* RuIr (P-6m2, no. 187), (0001) plane strained biaxially by -2.4%: CHGNet 0.3.0 (machine-learned potential) energy relative to the unstrained structure 18.08 meV/atom, average in-plane stress (tensile positive) -9.575 GPa
* TlNbO3 (Pbcm, no. 57): PBEsol (remark: doubtful) direction-averaged hole mass mh (harmonic mean) 1.485 m_e
* ScNbO4 (P-4m2, no. 115): revPBE atomic volume 11.2 Å³/atom
* seifertite (SiO2), pressurized to 8 GPa: non-SCC DFTB (tight binding) atomic volume 7.2 Å³/atom [lab value: SiO2 (P3221) at ambient pressure: volume 12.56 Å³/atom (298 K, diffraction)]